Simulation summary

PET-OMat-S (machine-learned potential) gives Al2CuAgPd4 in R-3m a minimum optical phonon frequency ω_min at the Γ point (imaginary modes negative) of 70.18 cm-1.

BEEF-vdW predicts that NiMo3Zr2 in R-3m has a theoretical VBM–CBM gap of 0.00 eV.

PBEsol gives SiC2N4 in Pn-3m (biaxial ε∥ = +2%, (001) plane) (remark: doubtful) a harmonic mean of the directional hole effective masses of 0.873 m_e.

Experiment gives GaSe (phase not stated) a formation enthalpy of -38 kcal/mol (298 K). PET-OMat-S (machine-learned potential) gives gallium selenide (GaSe) in P63/mmc an E_form of -0.31 eV/atom.

HLE16 gives BiSrCs in P4/nmm a harmonic mean of the directional hole effective masses of 1.608 m_e and a median optical excitation energy of 3.629 eV.

HSE06 predicts that Ir2Pd3RuSi3 in Imm2 has a near-Fermi-level density of states (DOS, window half-width ≈ 0.4 eV) of 0.441 states/eV per atom.

DD-RSH-CAM gives Cs3PSeS2 in Cm (Cm order with 33% unlike pairs) a theoretical VBM–CBM gap of 3.89 eV.

evGW0@r2SCAN gives AuLa2LiO2S2 in P-4m2 a theoretical Eg^dir of 2.793 eV.

HSE06 predicts that ZnMg5Be2S8 in C2 has an E_form of -1.34 eV/atom.

When unstrained CuScO2 (R-3m) is measured, the volume is 12.75 Å³/atom (diffraction). rigid-ion Morse (force field) gives 3R-CuScO2 (biaxial ε∥ = +1.5%, (11-20) plane) a mean atomic volume of 13.0 Å³ per atom.

rev-vdW-DF2 predicts that GaAlS3 in Cmc21 has a CBM effective mass of 0.46 m_e.

BEEF-vdW gives Y3Co7Pd2 in R-3m (remark: doubtful: it includes the strain energy of another functional's geometry) an E_form of -0.23 eV/atom.